## SiO2 [C2221], +4.5% [001] uniaxial strain
r²SCAN+D3(BJ) results
remark: doubtful: the cell's symmetry or starting geometry may have kept it from a lower structure
calculated E_g (direct): 6.306 eV
observed: unstrained SiO2 (P42/mnm): optical gap 8.75 eV (single crystal, 290 K, optical absorption threshold)

## FrRbSe4 [C2/m]
HSE12s results
remark: doubtful: it relaxed to a cell whose proportions differ from the given one's by over 8%
D(E) averaged from about 0.4 eV below to about 0.4 eV above E_F: 0.356 states/eV per atom

## rutile GeO2 [P42/mnm], +1% uniaxial strain along [001]
DFT-HSE06 results
calculated bandgap energy: 3.58 eV
observed: unstrained GeO2 (rutile, P42/mnm): optical gap 5.35 eV (direct-allowed transition)

## BaAl2Si2 [P-3m1]
PET-OMat-S (machine-learned potential) results
lowest Γ-point phonon frequency excluding acoustic modes (imaginary reported as negative): 79.46 1/cm

## MnNi2Ga [P4/mmm]
DFT-HSE06 results
remark: doubtful: it relaxed to a cell whose proportions differ from the given one's by over 8%; without LO-TO splitting
highest optical phonon frequency at Γ: 272 1/cm

## KNa2Au3BiSb [R3m]
DFT (LDA) results
remark: without LO-TO splitting
highest optical phonon frequency at Γ: 198 1/cm

## GaAl3N2Sb2 [P3m1]
DFT-PBEsol results
lowest Γ-point phonon frequency excluding acoustic modes (imaginary reported as negative): -34.54 1/cm

## Mg4CdO5 [I4/m], in the unit cell of Mg4ZnO5
HSE06+BSE results
refractive index at 589 nm including excitonic effects: 1.865